Relaxed structures from a DFT study of interstitial P in HfZrO4 (Cmmm)

They can include metastable forms and reference structures, such as a clean host or a free molecule. Learned potentials proposed many of the starting structures, and made any amorphous part.

A periodic cell (Hf12O48PZr12, charge -1), relaxed in r2SCAN with forces of up to 0.36 eV/Å left:
73
Lattice="6.855 -6.8707 0 -6.855 -6.8707 0 0 0 -9.7154" pbc="T T T"
O -1.355 -10.283 -9.669
Hf 3.39 -10.211 -9.668
Hf -6.796 -6.864 -9.694
Hf 0.017 -6.827 -9.706
O -1.363 -3.428 -9.703
O 1.342 -3.419 -9.7
Hf 3.409 -3.446 -9.679
O 1.357 -9.953 -9.615
O 4.783 -7.004 -9.625
O -4.709 -7.295 -9.545
O 0.066 -12.385 -8.111
Zr 0.026 -10.254 -8.088
O -0.058 -8.131 -8.064
Zr -3.366 -6.92 -8.095
Zr 3.432 -6.899 -8.083
O 0.021 -5.508 -8.103
O -3.482 -4.781 -8.148
O 3.421 -4.796 -8.111
Zr 0.001 -3.393 -8.08
O -3.323 -9.046 -8.035
O 3.475 -9.012 -8.012
O -0.025 -1.31 -8.035
Hf 0.036 -13.691 -6.468
O -1.321 -10.344 -6.468
O 1.364 -10.28 -6.467
O -4.737 -6.868 -6.466
O 2.079 -6.888 -6.466
O -2.048 -6.825 -6.467
Hf 0.014 -6.818 -6.466
O 4.79 -6.8 -6.467
Hf -3.424 -3.539 -6.466
O -1.347 -3.512 -6.467
Hf 3.466 -3.495 -6.467
O 1.359 -3.437 -6.466
O -3.32 -9.046 -4.899
O 3.476 -9.013 -4.92
O -0.061 -8.131 -4.869
Zr -0.001 -3.392 -4.852
O -0.026 -1.31 -4.9
O 0.067 -12.385 -4.823
Zr 0.023 -10.255 -4.849
Zr -3.366 -6.922 -4.838
Zr 3.434 -6.898 -4.85
O 0.021 -5.507 -4.83
O -3.485 -4.782 -4.785
O 3.421 -4.796 -4.822
O -4.709 -7.3 -3.39
O -1.357 -10.283 -3.265
Hf 3.388 -10.213 -3.265
O 1.353 -9.952 -3.321
O 4.784 -7.002 -3.308
Hf 3.408 -3.446 -3.254
Hf -6.796 -6.864 -3.239
O 2.112 -6.877 -3.204
O -2.085 -6.838 -3.17
Hf 0.018 -6.826 -3.228
O -1.365 -3.429 -3.229
O 1.341 -3.418 -3.233
O -0.634 -12.527 -1.61
P 1.244 -12.148 -1.609
Zr -0.127 -10.165 -1.611
O -3.36 -9.042 -1.608
O 3.497 -8.979 -1.61
O -0.021 -8.119 -1.609
Zr -3.557 -6.995 -1.609
Zr 3.565 -6.846 -1.609
O 0.028 -5.507 -1.608
O -3.612 -4.764 -1.607
O 3.434 -4.764 -1.609
Zr -0.031 -3.409 -1.608
O 0.046 -1.331 -1.608
O 2.113 -6.877 -0.015
O -2.084 -6.842 -0.048

A periodic cell (Hf12O48PZr12, charge +3), relaxed in r2SCAN with forces of up to 0.32 eV/Å left:
73
Lattice="6.855 -6.8707 0 -6.855 -6.8707 0 0 0 -9.7154" pbc="T T T"
Hf 0.075 -6.776 -9.689
Hf 3.384 -3.457 -9.67
O 1.303 -3.352 -9.684
O -1.388 -10.329 -9.646
O -2.017 -6.822 -9.645
O 0.161 -12.325 -8.098
Zr 0.068 -10.204 -8.097
O -3.42 -8.99 -8.1
O 3.449 -8.998 -8.095
O 0.039 -8.111 -8.099
Zr -3.451 -6.886 -8.096
Zr 3.54 -6.901 -8.098
O 0.06 -5.449 -8.097
O 3.346 -4.785 -8.097
O -3.515 -4.717 -8.096
Zr -0.106 -3.325 -8.098
O -0.011 -1.206 -8.098
O -2.015 -6.826 -6.551
Hf 0.104 -13.629 -6.477
O -1.388 -10.329 -6.549
Hf 3.371 -10.333 -6.467
O -4.713 -6.962 -6.464
O 2.152 -6.931 -6.464
Hf 0.077 -6.778 -6.506
Hf 3.385 -3.451 -6.528
O 1.304 -3.352 -6.515
O 1.318 -10.141 -6.403
O 4.845 -6.764 -6.447
O -1.399 -3.41 -6.444
O -3.633 -4.907 -4.994
Zr -0.207 -10.145 -4.889
O -3.41 -9.026 -4.87
O -0.117 -8.085 -4.873
Zr -3.221 -7.007 -4.935
Zr 3.455 -6.768 -4.867
O 0.034 -5.458 -4.857
O 3.355 -4.737 -4.871
Zr 0.043 -3.374 -4.928
O 0.01 -1.245 -4.898
O 0.306 -12.282 -4.702
O 3.652 -8.952 -4.621
O -1.472 -10.305 -3.241
O 1.105 -10.009 -3.239
P 3.892 -9.759 -3.24
O -4.676 -6.846 -3.24
O -2.039 -6.764 -3.239
Hf 0.059 -6.783 -3.241
O 2.115 -6.842 -3.24
O 4.82 -6.728 -3.242
Hf -4.666 -4.765 -3.24
Hf 3.334 -3.451 -3.24
O 1.274 -3.354 -3.239
O -1.396 -3.169 -3.243
Hf -0.039 -0.081 -3.241
O 3.656 -8.945 -1.868
O 0.308 -12.28 -1.779
Zr -0.21 -10.144 -1.592
O -3.411 -9.028 -1.61
O -0.115 -8.084 -1.607
Zr 3.455 -6.772 -1.612
O 0.032 -5.458 -1.625
O 3.358 -4.737 -1.612
Zr 0.04 -3.374 -1.554
O 0.009 -1.244 -1.584
Zr -3.223 -7.008 -1.544
O -3.634 -4.905 -1.484
O 1.318 -10.143 -0.077
Hf 0.102 -13.629 -0.004
Hf 3.37 -10.342 -0.001
O -4.713 -6.961 -0.016
O 2.151 -6.928 -0.017
O 4.845 -6.765 -0.034
O -1.402 -3.41 -0.037

A periodic cell (Hf12O48PZr12, charge +5), relaxed in r2SCAN with forces of up to 0.28 eV/Å left:
73
Lattice="6.855 -6.8707 0 -6.855 -6.8707 0 0 0 -9.7154" pbc="T T T"
O -4.748 -6.98 -9.451
O -1.437 -3.712 -9.539
O -0.022 -12.456 -8.122
Zr -0.023 -10.334 -8.122
O -3.79 -8.9 -8.123
O 3.434 -8.872 -8.122
O -0.002 -8.228 -8.122
P -4.814 -7.766 -8.125
Zr 3.394 -6.795 -8.123
Zr -2.121 -5.642 -8.113
O 0.001 -5.641 -8.121
O 3.342 -4.686 -8.123
O -3.737 -4.567 -8.123
Zr 0.185 -3.57 -8.122
O 0.497 -1.343 -8.116
O -4.739 -6.969 -6.807
O -1.44 -3.718 -6.704
O -1.401 -10.329 -6.521
O 1.261 -10.18 -6.465
Hf 3.293 -10.121 -6.475
O 2.137 -6.892 -6.471
O -1.962 -6.776 -6.481
O 4.78 -6.838 -6.525
Hf -0.121 -13.603 -6.396
Hf 0.137 -7.079 -6.413
O 1.311 -3.466 -6.446
Hf 3.415 -3.519 -6.405
O -3.535 -4.757 -4.968
O -0.03 -1.346 -4.966
O -3.467 -8.939 -4.932
Zr -3.352 -6.837 -4.886
O 0.054 -5.587 -4.923
Zr -0.107 -3.513 -4.888
O 0.074 -12.443 -4.842
Zr -0.083 -10.312 -4.843
O 3.479 -8.965 -4.823
O -0.029 -8.225 -4.795
Zr 3.473 -6.862 -4.832
O 3.397 -4.739 -4.839
Hf 3.343 -10.382 -3.266
O -1.436 -10.3 -3.265
O 1.287 -10.321 -3.264
O -4.714 -6.912 -3.261
O 2.114 -6.866 -3.264
O 4.837 -6.851 -3.264
O -2.091 -6.794 -3.266
Hf 0.048 -6.801 -3.264
O -1.415 -3.555 -3.266
O 1.232 -3.411 -3.264
Hf 3.328 -3.339 -3.265
Hf 0.072 -0.146 -3.267
O 0.071 -12.444 -1.688
Zr -0.083 -10.31 -1.688
O 3.479 -8.966 -1.706
O -0.031 -8.223 -1.73
Zr 3.471 -6.864 -1.695
O 3.396 -4.738 -1.691
O -3.46 -8.94 -1.599
Zr -3.348 -6.835 -1.642
O 0.047 -5.586 -1.605
O -3.53 -4.756 -1.562
Zr -0.111 -3.509 -1.643
O -0.035 -1.344 -1.565
Hf -0.119 -13.603 -0.132
O 1.262 -10.184 -0.066
Hf 3.295 -10.123 -0.053
Hf 0.135 -7.075 -0.113
O 2.134 -6.891 -0.057
O 1.31 -3.465 -0.084
Hf 3.414 -3.519 -0.125
O -1.4 -10.329 -0.008
O -1.967 -6.774 -0.035
O 4.779 -6.838 -0.004

A periodic cell (Hf12O48PZr12, atomic moments summing to 0.6 μB), relaxed in r2SCAN with forces of up to 0.39 eV/Å left:
73
Lattice="6.855 -6.8707 0 -6.855 -6.8707 0 0 0 -9.7154" pbc="T T T"
Hf 6.845 -6.877 -9.704
O -2.122 -6.828 -9.697
O -1.287 -3.551 -9.662
Hf -3.376 -3.504 -9.712
Hf 3.453 -3.463 -9.708
O -1.319 -10.362 -9.641
O 4.772 -6.836 -9.649
O 0.078 -12.423 -8.098
Zr 0.124 -10.31 -8.096
O -3.411 -9 -8.098
O 3.421 -9.024 -8.094
O 0.003 -8.21 -8.1
Zr -3.458 -6.903 -8.098
Zr 3.341 -6.92 -8.099
O 0.065 -5.573 -8.098
O -3.459 -4.805 -8.093
O 3.354 -4.79 -8.096
Zr 0.065 -3.47 -8.096
O 0.007 -1.34 -8.097
O -1.32 -10.364 -6.553
Hf -3.402 -10.328 -6.486
O -4.797 -6.894 -6.466
Hf -0.037 -6.886 -6.485
Hf 6.846 -6.875 -6.492
O -2.123 -6.823 -6.503
O 4.772 -6.835 -6.545
Hf -3.378 -3.503 -6.473
O -1.29 -3.542 -6.525
O 1.373 -10.281 -6.411
O 2.069 -6.939 -6.413
O 1.383 -3.441 -6.449
O 3.774 -9.03 -5.002
O -0.282 -8.217 -4.962
O -0.015 -12.424 -4.857
Zr -0.104 -10.303 -4.9
O -3.409 -9.006 -4.855
Zr -3.457 -6.882 -4.87
Zr 3.527 -6.888 -4.899
O -0.035 -5.553 -4.883
O 3.536 -4.767 -4.893
Zr 0.012 -3.428 -4.88
O -0.02 -1.329 -4.871
O -3.442 -4.76 -4.803
O -1.348 -10.349 -3.238
O 1.358 -10.192 -3.238
P 1.801 -8.193 -3.236
Hf -6.842 -6.873 -3.241
O -4.796 -6.911 -3.241
O -2.156 -6.867 -3.239
O 4.796 -6.906 -3.241
Hf -0.154 -6.777 -3.246
O 2.119 -6.398 -3.232
O -1.29 -3.496 -3.241
O 1.356 -3.456 -3.237
Hf 3.414 -3.484 -3.237
Hf -3.312 -3.349 -3.232
O -3.443 -4.762 -1.67
O -0.013 -12.425 -1.624
Zr -0.102 -10.308 -1.577
O -3.409 -9.007 -1.623
Zr -3.46 -6.884 -1.61
Zr 3.526 -6.9 -1.586
O -0.042 -5.554 -1.602
O 3.538 -4.768 -1.586
Zr 0.009 -3.43 -1.597
O -0.02 -1.33 -1.61
O 3.797 -9.037 -1.466
O -0.258 -8.218 -1.526
O 1.375 -10.281 -0.066
O 2.069 -6.937 -0.066
O -4.797 -6.893 -0.014
Hf -0.035 -6.882 0
O 1.382 -3.441 -0.029

A periodic cell (Hf12O48PZr12, charge -5, net moment 2 μB), relaxed in HSE06 with forces of up to 0.18 eV/Å left:
73
Lattice="6.855 -6.8707 0 -6.855 -6.8707 0 0 0 -9.7154" pbc="T T T"
O 1.409 -10.222 -9.694
O 2.036 -6.959 -9.694
Hf -3.387 -3.464 -9.713
O -1.302 -10.251 -9.64
O 4.746 -6.93 -9.641
O -2.152 -6.824 -9.639
O -1.259 -3.488 -9.64
O 0.064 -12.411 -8.097
Zr 0.052 -10.294 -8.1
O -3.448 -8.961 -8.104
O 3.457 -9.009 -8.088
O -0.012 -8.175 -8.089
Zr -3.548 -6.865 -8.097
Zr 3.391 -6.891 -8.1
O 0.04 -5.514 -8.089
O -3.45 -4.8 -8.088
O 3.381 -4.772 -8.097
Zr 0.137 -3.448 -8.097
O 0.037 -1.352 -8.104
Hf -3.346 -10.286 -6.471
O -1.298 -10.248 -6.528
Hf -0.033 -6.852 -6.465
O 4.743 -6.935 -6.531
Hf 6.789 -6.898 -6.471
O -2.149 -6.826 -6.548
Hf -3.379 -3.46 -6.463
O -1.261 -3.488 -6.549
O 1.398 -10.224 -6.444
O 2.047 -6.96 -6.442
O -4.781 -6.919 -6.423
O 1.37 -3.393 -6.423
O -0.127 -12.352 -5.058
O 3.572 -4.834 -5.06
O 3.832 -9.064 -4.966
O -0.382 -8.118 -4.965
O -0.008 -5.478 -4.89
O -3.403 -4.834 -4.889
Zr 0.052 -10.192 -4.761
O -3.43 -9.059 -4.813
Zr -3.35 -6.996 -4.848
Zr 3.393 -6.992 -4.761
Zr -0.063 -3.317 -4.848
O 0.019 -1.254 -4.813
Hf 0.112 -13.305 -3.251
O 1.201 -11.27 -3.283
O -1.423 -10.456 -3.282
O 4.867 -6.729 -3.277
O 2.245 -5.913 -3.283
Hf 3.332 -3.879 -3.253
P 1.723 -8.591 -3.2
O -4.708 -6.934 -3.238
O -2.062 -6.797 -3.237
Hf 0.095 -6.74 -3.231
Hf -3.506 -3.572 -3.228
O -1.348 -3.516 -3.236
O 1.297 -3.379 -3.239
Zr 0.074 -10.174 -1.736
O -3.416 -9.068 -1.674
Zr 3.37 -7.01 -1.736
O 0.006 -1.245 -1.674
Zr -3.347 -7.004 -1.623
O -0.001 -5.472 -1.578
O -3.409 -4.842 -1.578
Zr -0.061 -3.311 -1.624
O 3.839 -9.079 -1.506
O -0.4 -8.106 -1.506
O -0.098 -12.344 -1.446
O 3.544 -4.839 -1.447
O -4.781 -6.921 -0.055
O 1.371 -3.393 -0.055
Hf -3.339 -10.301 -0.02
Hf -0.022 -6.85 0
Hf 6.784 -6.884 -0.02

A periodic cell (Hf12O48PZr12, charge +5), relaxed in DD-RSH-CAM with forces of up to 0.13 eV/Å left:
73
Lattice="6.855 -6.8707 0 -6.855 -6.8707 0 0 0 -9.7154" pbc="T T T"
O 4.688 -6.954 -9.7
O 2.077 -6.867 -9.713
Hf 0.021 -6.82 -9.696
Hf 3.394 -3.49 -9.694
O -1.272 -3.356 -9.7
O 1.338 -3.445 -9.713
Hf 3.645 -10.048 -9.577
Hf -0.229 -0.263 -9.575
O -0.065 -12.473 -8.162
O -3.452 -8.924 -8.152
O 0.013 -8.256 -8.152
O -3.375 -4.707 -8.162
O -0.007 -5.585 -8.071
O 3.422 -4.726 -8.071
Zr -0.154 -10.354 -8.022
O 3.396 -8.92 -8.021
Zr -3.286 -6.826 -8.023
Zr 3.345 -6.782 -8.038
Zr 0.072 -3.529 -8.037
O 0.019 -1.391 -8.021
Hf 0.01 -13.691 -6.468
O 1.295 -10.366 -6.528
O -1.348 -10.313 -6.459
Hf -3.476 -10.217 -6.468
Hf 0.036 -6.965 -6.466
O -2.092 -6.868 -6.46
O -4.734 -6.815 -6.527
O 4.77 -6.84 -6.491
Hf -3.45 -3.49 -6.466
O -1.355 -3.471 -6.491
O 2.105 -6.87 -6.437
O 1.31 -3.439 -6.436
Zr 0.07 -10.33 -4.869
O 3.408 -8.968 -4.872
Zr -3.51 -6.851 -4.867
Zr 3.517 -6.83 -4.866
O 0.007 -5.554 -4.905
O 3.408 -4.755 -4.905
Zr -0.102 -3.48 -4.866
O 0.007 -1.341 -4.872
O 0.065 -12.447 -4.813
O -3.468 -8.959 -4.84
O 0.028 -8.222 -4.839
O -3.505 -4.735 -4.812
O -1.397 -10.342 -3.324
Hf 3.374 -10.169 -3.306
O 2.133 -6.874 -3.257
O -2.043 -6.84 -3.324
Hf 0.085 -6.794 -3.306
Hf 3.33 -3.516 -3.305
O 1.282 -3.436 -3.257
Hf 0.041 -0.141 -3.303
O 1.256 -10.238 -3.161
O -4.697 -6.941 -3.161
O 4.813 -6.848 -3.188
O -1.398 -3.461 -3.189
Zr -0.298 -10.061 -1.758
Zr -3.142 -7.12 -1.758
O 0.392 -12.299 -1.56
O -3.33 -9.056 -1.634
O 3.39 -9.008 -1.59
O -0.112 -8.124 -1.635
Zr 3.381 -6.848 -1.635
O 0.001 -5.528 -1.627
O -3.831 -4.881 -1.56
O 3.414 -4.782 -1.627
Zr 0.035 -3.462 -1.637
O 0.025 -1.303 -1.589
P 1.708 -12.026 -0.826
O 1.436 -10.714 -0.083
O -4.877 -6.467 -0.083
O -1.317 -10.349 -0.026
O -2.123 -6.83 -0.025

A periodic cell (Hf12O48PZr12, charge +4, net moment 1 μB), relaxed in DD-RSH-CAM with forces of up to 0.11 eV/Å left:
73
Lattice="6.855 -6.8707 0 -6.855 -6.8707 0 0 0 -9.7154" pbc="T T T"
O -1.353 -10.287 -9.677
O 1.311 -10.247 -9.701
Hf 3.389 -10.207 -9.657
O 4.743 -6.853 -9.686
O 2.115 -6.819 -9.699
O -1.347 -3.357 -9.696
Hf -0.144 -13.57 -9.626
Hf 0.088 -6.91 -9.612
Hf 3.439 -3.543 -9.614
O -2.019 -6.893 -9.511
O 0.05 -12.376 -8.052
O -3.484 -8.978 -8.093
O 0.016 -5.512 -8.077
O -3.498 -4.8 -8.134
Zr -0.006 -3.392 -8.071
O 0.03 -1.264 -8.117
Zr 0 -10.248 -8.049
O 3.411 -8.978 -8.028
O 0.04 -8.163 -8.031
Zr -3.43 -6.908 -8.017
Zr 3.417 -6.895 -8.031
O 3.435 -4.772 -8.046
Hf -3.445 -10.276 -6.45
O -1.344 -10.256 -6.45
O 1.325 -10.302 -6.45
Hf 0.016 -6.774 -6.45
O 2.101 -6.833 -6.45
O -1.343 -3.442 -6.45
Hf 0.004 -0.027 -6.45
O -4.759 -6.884 -6.45
O -2.148 -6.876 -6.449
O 4.761 -6.869 -6.45
Hf -3.443 -3.516 -6.45
O 1.314 -3.385 -6.45
Zr 0 -10.248 -4.851
O 3.41 -8.978 -4.872
O 0.04 -8.163 -4.87
Zr -3.431 -6.909 -4.881
Zr 3.416 -6.896 -4.869
O 3.435 -4.772 -4.855
O 0.05 -12.376 -4.848
O -3.484 -8.979 -4.807
O 0.016 -5.513 -4.824
O -3.497 -4.8 -4.766
Zr -0.006 -3.392 -4.83
O 0.031 -1.264 -4.783
O -2.019 -6.894 -3.389
Hf -0.145 -13.57 -3.275
Hf 0.087 -6.91 -3.288
Hf 3.439 -3.543 -3.285
O -1.353 -10.287 -3.223
O 1.31 -10.247 -3.199
Hf 3.389 -10.207 -3.243
O 4.742 -6.852 -3.214
O 2.115 -6.819 -3.201
O 1.315 -3.512 -3.18
O -1.347 -3.357 -3.204
O -4.759 -7.149 -2.83
O -0.048 -12.368 -1.592
Zr -0.025 -10.248 -1.593
O 3.403 -8.923 -1.592
O -3.439 -8.769 -1.592
P -4.964 -8.136 -1.593
O -0.058 -8.147 -1.592
Zr 3.406 -6.851 -1.592
Zr -2.697 -6.509 -1.592
O -0.443 -5.616 -1.592
O -3.375 -4.694 -1.593
O 3.447 -4.722 -1.592
Zr -0.085 -3.573 -1.592
O 0.173 -1.24 -1.593
O -4.759 -7.149 -0.357
O 1.316 -3.508 -0.005

A periodic cell (Hf12O48PZr12, charge +3), relaxed in DD-RSH-CAM with forces of up to 0.19 eV/Å left:
73
Lattice="6.855 -6.8707 0 -6.855 -6.8707 0 0 0 -9.7154" pbc="T T T"
O -1.448 -3.718 -9.594
O -4.802 -7.135 -9.463
O -0.024 -12.444 -8.122
Zr -0.063 -10.359 -8.122
O -3.7 -8.925 -8.121
O 3.42 -8.854 -8.122
O -0.037 -8.231 -8.122
P -3.997 -7.375 -8.122
Zr 3.456 -6.785 -8.122
Zr -2.104 -5.656 -8.123
O -0.017 -5.634 -8.123
O 3.368 -4.69 -8.123
O -3.698 -4.531 -8.122
Zr 0.09 -3.366 -8.122
O -0.15 -1.369 -8.121
O -4.799 -7.134 -6.779
O -1.447 -3.716 -6.649
O -1.402 -10.322 -6.51
O 1.244 -10.204 -6.486
Hf 3.296 -10.117 -6.476
O 2.162 -6.887 -6.487
Hf 6.769 -6.896 -6.493
O 4.752 -6.81 -6.493
O 1.269 -3.453 -6.468
Hf 0.153 -7.046 -6.426
O -1.928 -6.688 -6.367
Hf 3.384 -3.475 -6.435
O 0.068 -12.478 -4.9
Zr -0.072 -10.376 -4.862
O -3.446 -8.928 -4.911
Zr -3.372 -6.823 -4.882
O 0.105 -5.595 -4.88
O -3.559 -4.748 -4.949
O 3.373 -4.725 -4.856
Zr -0.093 -3.536 -4.88
O -0.07 -1.389 -4.909
O 3.455 -8.945 -4.823
O -0.007 -8.259 -4.827
Zr 3.466 -6.837 -4.841
Hf 3.346 -10.36 -3.264
O -1.403 -10.342 -3.265
O 1.266 -10.347 -3.264
O -4.715 -6.895 -3.265
Hf 0.049 -6.873 -3.265
O 2.131 -6.877 -3.264
O -2.114 -6.806 -3.265
O 4.799 -6.811 -3.265
O -1.404 -3.578 -3.264
O 1.238 -3.425 -3.264
Hf 3.343 -3.35 -3.265
Hf 0.049 -0.098 -3.264
Zr -0.073 -10.377 -1.666
O 3.455 -8.944 -1.705
O -0.007 -8.259 -1.703
Zr -3.369 -6.823 -1.651
Zr 3.467 -6.837 -1.688
O 3.373 -4.725 -1.672
O 0.067 -12.478 -1.628
O -3.447 -8.928 -1.619
O 0.105 -5.595 -1.649
O -3.558 -4.749 -1.58
Zr -0.093 -3.536 -1.648
O -0.07 -1.389 -1.619
O -1.928 -6.69 -0.162
Hf 3.296 -10.117 -0.053
Hf 0.153 -7.048 -0.103
O 1.269 -3.452 -0.06
Hf 3.383 -3.474 -0.095
O -1.403 -10.321 -0.019
O 1.244 -10.204 -0.043
O 2.163 -6.889 -0.042
Hf 6.769 -6.897 -0.035
O 4.752 -6.81 -0.035

A periodic cell (Hf12O48PZr12, charge +2, net moment 1 μB), relaxed in DD-RSH-CAM with forces of up to 0.19 eV/Å left:
73
Lattice="6.855 -6.8707 0 -6.855 -6.8707 0 0 0 -9.7154" pbc="T T T"
O -1.441 -3.695 -9.604
P -4.204 -7.389 -8.327
O -3.737 -8.907 -8.19
O 0.027 -12.457 -8.135
Zr -0.038 -10.365 -8.122
O 3.422 -8.848 -8.119
O 0.011 -8.243 -8.121
Zr 3.483 -6.774 -8.102
Zr -2.15 -5.715 -8.121
O -0.053 -5.632 -8.121
O 3.385 -4.677 -8.121
O -3.687 -4.518 -8.123
Zr 0.079 -3.38 -8.125
O -0.121 -1.373 -8.127
O -1.443 -3.7 -6.649
O -1.396 -10.304 -6.536
O 1.254 -10.242 -6.471
Hf 3.307 -10.113 -6.463
O 2.16 -6.874 -6.49
O 4.758 -6.814 -6.498
O 1.271 -3.427 -6.467
Hf 0.008 -0.029 -6.475
Hf 0.152 -7.039 -6.427
O -1.945 -6.743 -6.425
Hf 3.385 -3.431 -6.443
O -4.889 -7.015 -6.134
O -0.063 -12.455 -4.857
Zr -0.09 -10.385 -4.862
O -3.372 -8.96 -4.883
Zr -3.412 -6.819 -4.912
Zr 3.508 -6.823 -4.853
O 0.079 -5.595 -4.89
O -3.488 -4.705 -4.928
O 3.382 -4.72 -4.894
Zr -0.103 -3.52 -4.878
O -0.169 -1.41 -4.873
O 3.446 -8.928 -4.822
O 0.002 -8.259 -4.835
O 1.27 -10.358 -3.271
Hf 3.355 -10.355 -3.262
O -1.39 -10.348 -3.251
Hf -3.495 -10.233 -3.276
Hf 0.038 -6.875 -3.267
O 2.133 -6.859 -3.28
O -1.396 -3.572 -3.253
O 1.246 -3.426 -3.272
Hf 0.041 -0.095 -3.271
O -4.728 -6.882 -3.223
O -2.057 -6.822 -3.236
O 4.782 -6.807 -3.242
Zr -0.06 -10.379 -1.667
O 3.439 -8.934 -1.699
O 0.023 -8.261 -1.691
Zr -3.337 -6.827 -1.697
Zr 3.44 -6.836 -1.691
O 3.37 -4.74 -1.672
Zr -0.078 -3.533 -1.653
O 0.032 -12.472 -1.63
O -3.387 -8.964 -1.649
O 0.105 -5.597 -1.641
O -3.521 -4.734 -1.582
O -0.117 -1.401 -1.63
Hf 3.314 -10.11 -0.052
O -4.775 -7.205 -0.102
Hf 0.158 -7.041 -0.094
Hf 6.76 -6.905 -0.057
O -1.926 -6.73 -0.13
O 1.273 -3.462 -0.062
Hf 3.396 -3.478 -0.11
O -1.387 -10.329 -0.011
O 1.262 -10.224 -0.048
O 2.161 -6.872 -0.024
O 4.753 -6.814 -0.039

A periodic cell (Hf12O48PZr12, charge +1), relaxed in DD-RSH-CAM with forces of up to 0.17 eV/Å left:
73
Lattice="6.855 -6.8707 0 -6.855 -6.8707 0 0 0 -9.7154" pbc="T T T"
Hf 0.08 -13.64 -9.709
O -1.388 -10.288 -9.664
O -2.032 -6.913 -9.679
Hf 0.092 -6.789 -9.701
O 4.834 -6.748 -9.711
Hf -3.477 -3.539 -9.678
O -1.343 -3.473 -9.694
Hf 3.372 -3.474 -9.679
O 3.416 -9.02 -8.165
O 0.132 -12.324 -8.107
Zr 0.049 -10.213 -8.102
O -3.46 -9.023 -8.083
O 0.059 -8.121 -8.092
Zr -3.428 -6.935 -8.096
Zr 3.505 -6.933 -8.055
O 0.054 -5.466 -8.108
O -3.465 -4.836 -8.136
O 3.341 -4.796 -8.115
Zr -0.059 -3.35 -8.087
O 0.003 -1.228 -8.088
Hf 0.072 -13.619 -6.482
O -1.393 -10.298 -6.541
O -4.7 -6.948 -6.469
O -2.034 -6.898 -6.523
Hf 0.1 -6.763 -6.49
O 2.141 -6.801 -6.468
O 4.85 -6.693 -6.485
Hf -3.485 -3.499 -6.502
O -1.349 -3.486 -6.501
Hf 3.359 -3.537 -6.496
O 1.264 -10.241 -6.444
O 1.269 -3.367 -6.443
O 3.566 -8.838 -5.383
O -3.518 -4.911 -4.967
Zr -0.212 -10.164 -4.899
O -3.445 -9.05 -4.855
O -0.038 -8.105 -4.877
Zr -3.258 -7.044 -4.934
O 3.374 -4.786 -4.878
Zr -0.056 -3.35 -4.901
O -0.024 -1.221 -4.874
O 0.284 -12.261 -4.759
Zr 3.512 -6.981 -4.788
O -0.053 -5.445 -4.836
Hf -4.471 -4.616 -3.259
Hf 3.319 -3.563 -3.256
Hf -0.005 -13.71 -3.233
O -1.466 -10.272 -3.243
O 1.075 -10.054 -3.242
O -2.059 -6.874 -3.241
Hf 0.052 -6.779 -3.238
O 2.1 -6.758 -3.219
O -4.654 -6.727 -3.244
O 4.888 -6.479 -3.218
O 1.227 -3.404 -3.244
O -1.43 -2.996 -3.18
P 3.886 -9.295 -3.047
O 0.268 -12.267 -1.703
Zr -0.211 -10.172 -1.596
O -3.452 -9.046 -1.636
O -0.052 -8.111 -1.608
Zr -3.263 -7.042 -1.555
Zr 3.503 -6.843 -1.626
O -0.028 -5.454 -1.626
O 3.372 -4.772 -1.585
Zr -0.007 -3.361 -1.556
O 0.016 -1.225 -1.6
O -3.533 -4.921 -1.525
O 3.732 -8.971 -1.43
O 1.29 -10.21 -0.061
O -4.7 -6.966 -0.009
O 2.16 -6.884 -0.028
O 1.288 -3.355 -0.001

A periodic cell (Hf12O48PZr12, net moment 1 μB), relaxed in DD-RSH-CAM with forces of up to 0.17 eV/Å left:
73
Lattice="6.855 -6.8707 0 -6.855 -6.8707 0 0 0 -9.7154" pbc="T T T"
O -1.33 -10.276 -9.698
Hf 3.427 -10.186 -9.657
O 4.755 -6.954 -9.677
O 2.104 -6.871 -9.707
Hf -0.007 -6.841 -9.694
O -1.33 -3.411 -9.71
O 1.33 -3.425 -9.693
Hf 3.42 -3.441 -9.68
Hf 0.008 -0.104 -9.662
O 1.349 -10.035 -9.59
O -4.73 -7.214 -9.546
O 0.048 -12.415 -8.143
Zr 0.009 -10.275 -8.087
O -0.055 -8.159 -8.069
Zr -3.387 -6.898 -8.085
Zr 3.437 -6.869 -8.078
O 0.004 -5.522 -8.096
O -3.455 -4.765 -8.139
O 3.425 -4.784 -8.107
Zr -0.001 -3.439 -8.074
O -3.342 -9.023 -8.046
O 3.482 -8.978 -8.021
O -0.058 -1.334 -8.028
Hf 0.025 -13.675 -6.47
O -1.316 -10.35 -6.467
O 1.338 -10.307 -6.468
O -4.742 -6.861 -6.466
Hf 0.005 -6.853 -6.467
O 2.096 -6.875 -6.468
O -2.075 -6.842 -6.465
O 4.768 -6.792 -6.467
Hf -3.429 -3.514 -6.466
O -1.331 -3.509 -6.467
Hf 3.456 -3.465 -6.466
O 1.336 -3.438 -6.467
O -3.35 -9.022 -4.884
O 3.48 -8.979 -4.912
O -0.055 -8.159 -4.866
Zr 3.432 -6.87 -4.856
Zr -0.002 -3.441 -4.86
O -0.058 -1.336 -4.909
O 0.045 -12.415 -4.793
Zr 0.009 -10.277 -4.85
Zr -3.388 -6.898 -4.843
O 0.005 -5.523 -4.837
O -3.456 -4.764 -4.795
O 3.426 -4.784 -4.827
O -4.737 -7.194 -3.38
Hf 3.424 -10.188 -3.275
O 1.346 -10.033 -3.344
O 4.752 -6.955 -3.257
Hf 3.419 -3.445 -3.252
Hf -0.002 -0.107 -3.277
O -1.332 -10.275 -3.239
O -2.115 -6.856 -3.182
O 2.102 -6.872 -3.227
Hf -0.008 -6.843 -3.24
O -1.331 -3.41 -3.224
O 1.33 -3.425 -3.241
O -0.353 -12.475 -1.614
P 1.432 -12.081 -1.602
Zr -0.075 -10.154 -1.612
O -3.402 -9.025 -1.61
O 3.457 -8.958 -1.609
O -0.012 -8.132 -1.609
Zr -3.527 -6.998 -1.604
Zr 3.451 -6.843 -1.608
O 0.018 -5.521 -1.61
O 3.441 -4.768 -1.608
O -3.549 -4.735 -1.607
Zr 0.001 -3.451 -1.61
O 0.041 -1.352 -1.611
O -2.113 -6.854 -0.034
